Calculated properties

Formula & Space group & System & experimental value & Method & Remark & Result \\
\hline
CuAu-I-type GaAs$_{0.5}$Sb$_{0.5}$ & - & (001) in-plane biaxial strain of +1.2% & - & DFT (r2SCAN) & - & elastic strain energy 2.364 meV per atom; direction-averaged in-plane stress σ$_{ip}$ (positive for tension) 1.206 GPa \\
ordered Hf$_{0.5}$Zr$_{0.5}$Si & Cmmm, #65 & - & - & DFT (PBEsol) & - & electronic DOS in a window of about ±0.2 eV centered on the Fermi energy 0.477 states/eV per atom; average v$_F$ 4.361 10⁵ m/s \\
TiSi$_3$C$_3$Sn & P3m1, #156 & - & - & DFT (PBEsol) & - & electronic DOS in a window of about ±0.2 eV centered on the Fermi energy 0.360 states/eV per atom; spin polarization around the Fermi energy 33.62 %; largest atomic spin magnetic moment 0.168 Bohr magnetons \\
hexagonal MnCoGe & P6$_3$/mmc, #194 & (0001) in-plane biaxial strain of +2.4% & MnCoGe (hexagonal Ni2In-type, P63/mmc): ordered moment = 2.4 μB (for Mn, NMR) & DFT (PBE) & - & electronic DOS in a window of about ±0.2 eV centered on the Fermi energy 0.752 states/eV per atom; spin polarization around the Fermi energy -4.20 %; largest atomic spin magnetic moment 2.805 Bohr magnetons; elastic strain energy 16.63 meV per atom; direction-averaged in-plane stress σ$_{ip}$ (positive for tension) 8.710 GPa \\
GaAlNP & P3m1, #156 & - & - & PET-OMat-S+D3(BJ) (machine-learned potential) & without LO-TO splitting & maximum zone-center phonon frequency (no LO-TO splitting) 692 cm⁻¹ \\
TaCuAl$_2$ & I4/mmm, #139 & lattice fixed to that of TaTiAl$_2$ & - & DFT (PBE) & - & mean nearest-neighbor separation 2.828 angstrom; average of the 12 shortest interatomic distances from the Cu site 2.853 angstrom \\
SnO & - & nanosheet & - & DFT (PBEsol) & doubtful: it relaxed to a cell whose proportions differ from the given one's by over 8% & electron affinity χ 3.0 eV \\
ZrS2 & Pca21 & - & - & HSE06@PBE & - & computed direct band gap 2.220 eV \\
Pb$_2$NbZrO$_6$ & Fm$\bar{3}$m, #225 & +1.5% uniaxial deformation along [110] & - & DFT (PBE) & - & mean atomic volume 14 Å³/atom \\
V$_2$InC & P6$_3$/mmc, #194 & (0001) in-plane biaxial strain of +3% & - & WC & - & electronic DOS in a window of about ±0.2 eV centered on the Fermi energy 0.809 states/eV per atom \\
NaAg4Bi2 & R-3m & on the lattice of NaAg4Sb2 & - & PBE+D3(BJ) & - & computed band gap E$_g$ 0.0 eV \\
CoRh$_2$CuAl$_8$ & Cmmm, #65 & - & - & DFT (PBE) & - & longest center-to-vertex distance in the Al coordination polyhedron 3.031 angstrom \\
CdZn$_2$Te$_3$ & P3m1, #156 & -2% uniaxial deformation along [1$\bar{1}$00] & - & DFT (PBE) & doubtful & low-frequency dielectric constant 12 \\
MoRu & P-6m2 & at 2.5 GPa & - & DFT (PBEsol) & - & electronic DOS in a window of about ±0.2 eV centered on the Fermi energy 0.883 states/eV per atom; average v$_F$ 5.159 10⁵ m/s \\
β-SbO$_2$ & - & +1.5% uniaxial deformation along [100] & - & DFT (PBEsol) & - & longest center-to-vertex distance in the Sb coordination polyhedron 2.219 angstrom; strain averaged over the two transverse directions -0.294 % \\
Ge$_7$Si$_5$ & Cm, #8 & - & - & hybrid DFT (HSE06) & - & computed direct band gap 1.005 eV \\
Gd$_2$O$_3$ & P$\bar{3}$m1, #164 & lattice fixed to that of La$_2$O$_3$ & - & DFT (r2SCAN) & - & magnetic moment per atom 2.8 Bohr magnetons per atom \\
yavapaiite-type BaGeP$_2$O$_8$ & - & - & - & HSEsol & - & computed direct band gap 6.475 eV \\
CdMnS$_2$ & Cm, #8 & - & - & DFT (PBEsol) & - & shortest S–neighbor distance in the first coordination shell 2.354 angstrom; longest center-to-vertex distance in the S coordination polyhedron 2.522 angstrom \\
ordered Ga$_{0.5}$Al$_{0.5}$As$_{0.5}$Sb$_{0.5}$ & R3m, #160 & - & - & SevenNet-l3i5 (machine-learned potential) & - & incompressibility 52 GPa \\
CoAuSe$_4$ & P2$_1$/c, #14 & (001) in-plane biaxial strain of -2% & - & DFT (PBE) & - & longest center-to-vertex distance in the Au coordination polyhedron 2.915 angstrom; lattice strain Δd/d$_0$ of the (001) planes 1.855 % \\
α-Si$_3$N$_4$ & - & - & volume = 10.49 Å³/atom (diffraction) & DFT (PBE) & - & mean atomic volume 11 Å³/atom \\
ordered ScIn$_{0.5}$Al$_{0.5}$O$_3$ & R3, #146 & (0001) in-plane biaxial strain of +1% & - & mBJ & doubtful & conduction-band effective mass 3.20 mₑ \\
KLaMn$_2$O$_6$ & P4/mmm, #123 & spin-unpolarized & - & DFT (r2SCAN) & - & electronic DOS in a window of about ±0.2 eV centered on the Fermi energy 0.712 states/eV per atom \\